compound	symmetry	system	method	remark	result	experiment
BiCu4In	P-6m2	at a pressure of 12 GPa	r2SCAN	-	DOS within ~0.2 eV of E_F 0.287 states/eV per atom	-
CoGeNiSi	Pmn2_1	-	PBEsol	-	DOS within ~0.2 eV of E_F 0.344 states/eV per atom	-
HgPbSSe	Pmm2	-	PBE	doubtful	DOS within ~0.2 eV of E_F 0.103 states/eV per atom	-
GeS4Sb2	R3m	at the lattice parameters of GeSb2Se4	LDA	doubtful	DOS within ~0.2 eV of E_F 0.117 states/eV per atom	-
As3CuMg4	P-6m2	at a pressure of 6 GPa	PBE+D3(BJ)	-	DOS within ~0.2 eV of E_F 0.262 states/eV per atom	-
Ag3Sb	Pmm2	-	PBEsol	-	DOS within ~0.2 eV of E_F 0.287 states/eV per atom; mean Fermi velocity ⟨v_F⟩ 9.467 10⁵ m/s	-
AlO6RuSc2	I4/m	-	LDA+U	-	DOS within ~0.2 eV of E_F 0.505 states/eV per atom; near-E_F spin polarization -78.47 %; maximum site-projected spin moment 0.724 μB	-
CuInPd2	P-6m2	-	optB88-vdW	-	DOS within ~0.2 eV of E_F 0.191 states/eV per atom; mean Fermi velocity ⟨v_F⟩ 5.400 10⁵ m/s	-
MoSeTe	-	sheet, -1.5% biaxial strain in its plane	PBEsol	doubtful	DOS within ~0.2 eV of E_F 0.195 states/eV per atom	-
Li3Zn	Fm-3m	on the lattice of Li3Au	PBEsol	-	DOS within ~0.2 eV of E_F 0.438 states/eV per atom; mean Fermi velocity ⟨v_F⟩ 7.554 10⁵ m/s; Voigt–Reuss–Hill shear modulus 10.60 GPa; Hill-averaged Young's modulus 28.57 GPa; elastic constant C11 34.60 GPa; elastic constant C12 29.66 GPa	-
CoPd2Ni	P4/mmm	+3% biaxial strain in the (110) plane, other dimensions held	PBE	-	DOS within ~0.2 eV of E_F 1.682 states/eV per atom; near-E_F spin polarization -81.83 %; maximum site-projected spin moment 2.030 μB; strain energy E_s 27.39 meV per atom; mean biaxial stress (tension positive) 10.16 GPa	-
B2 BeCo	-	-	LDA	-	DOS within ~0.2 eV of E_F 0.925 states/eV per atom; mean Fermi velocity ⟨v_F⟩ 3.576 10⁵ m/s; near-E_F spin polarization -39.04 %; maximum site-projected spin moment 0.346 μB	-
InAlPSb	Pmm2	at 2 GPa	revTPSS	-	DOS within ~0.2 eV of E_F 0.357 states/eV per atom; mean Fermi velocity ⟨v_F⟩ 9.553 10⁵ m/s	-
Ge2Si	Fm-3m	at the lattice parameters of Ni2Si	PBE	-	DOS within ~0.2 eV of E_F 0.357 states/eV per atom; mean Fermi velocity ⟨v_F⟩ 14.68 10⁵ m/s	-
Br2MoN2W	P-6m2	at a pressure of 5 GPa	LDA	-	DOS within ~0.2 eV of E_F 0.638 states/eV per atom	-
Heusler Ag2LiSn	-	-	PBE	-	DOS within ~0.2 eV of E_F 0.240 states/eV per atom; mean Fermi velocity ⟨v_F⟩ 11.60 10⁵ m/s; Voigt–Reuss–Hill shear modulus 16.64 GPa; Hill-averaged Young's modulus 45.66 GPa; elastic constant C11 65.15 GPa; elastic constant C12 56.52 GPa	-
WZrN2	P63/mmc	on the lattice of WMoN2	LDA	-	DOS within ~0.2 eV of E_F 0.448 states/eV per atom	-
L12 MnNi3	-	-	PBEsol	-	DOS within ~0.2 eV of E_F 1.122 states/eV per atom; near-E_F spin polarization 10.21 %; maximum site-projected spin moment 3.059 μB	ordered moment = 3.18 μB (Cu3Au type, ordered, for Mn, 298 K, neutron diffraction)
NaSn2As2	R-3m	-	PBEsol	-	DOS within ~0.2 eV of E_F 0.316 states/eV per atom	-
Nb	Im-3m	-	r2SCAN	-	DOS within ~0.2 eV of E_F 1.449 states/eV per atom; mean Fermi velocity ⟨v_F⟩ 5.868 10⁵ m/s	-
CMoNZr	P-3m1	(0001)-plane biaxial strain: +3%	r2SCAN	-	DOS within ~0.2 eV of E_F 0.541 states/eV per atom	-
Hf3ZrC2N2	Pm	+1% uniaxial strain along [001]	PBE	-	DOS within ~0.2 eV of E_F 0.252 states/eV per atom	-
Mn3Si	Fm-3m	-	r2SCAN	-	DOS within ~0.2 eV of E_F 0.450 states/eV per atom; mean Fermi velocity ⟨v_F⟩ 2.850 10⁵ m/s; near-E_F spin polarization -89.15 %; maximum site-projected spin moment 1.700 μB	ordered moment = 0.19 μB (single crystal, for Mn, single-crystal neutron diffraction)
AlV3	Pm-3n	-	AM05	-	DOS within ~0.2 eV of E_F 1.802 states/eV per atom; near-E_F spin polarization 0.88 %; maximum site-projected spin moment 0.217 μB	-